Simulation summary

BP, two-dimensional (2D) nanosheet
functional: PBEsol0
calculated direct band gap: 1.943 eV

Y3TaO7 (C222_1)
functional: r²SCAN
direction-averaged hole mass mh (harmonic mean): 1.894 m_e

CaMnSi (P4/nmm), uniaxial strain ∥ [001]: +1.5%
functional: GGA-PBE
calculated band gap: 0.0 eV

Ru3PtRh2 (P3m1), -2% (0001) biaxial strain
functional: GGA-PBE
remark: doubtful: it includes the strain energy of another functional's geometry
strain-induced change in total energy: 67.59 meV per atom

Fe3Pt2Ni5 (C2/m), +4.5% biaxial strain in the (001) plane
functional: GGA-PBE
d_max from Fe to its first coordination shell: 2.819 Å
strain component in the direction normal to (001): -5.900 %

InAlPAs (R3m)
functional: SevenNet-l3i5 (machine-learned potential)
minimum optical phonon frequency ω_min at the Γ point (imaginary modes negative): 77.69 cm-1

SiO2 (I4/mmm), -1% uniaxial strain along [100]
functional: Vashishta (force field)
volume per atom: 17 Å³/atom
experiment: unstrained SiO2 (P3121): volume 12.58 Å³/atom (diffraction)

RhCo3Ni4Al8 (P4/mmm), uniaxial strain ∥ [001]: +1.2%
functional: GGA-PBEsol
DOS within ~0.4 eV of EF: 0.499 states/eV per atom